WMo2S6, sheet, +1.6% biaxial strain in its plane / HSE06@PBE / theoretical smallest direct gap 2.228 eV
α-gallium / RPBE+D3 / volume 20.1 Å³ per atom [measured: volume = 19.59 Å³/atom (diffraction)]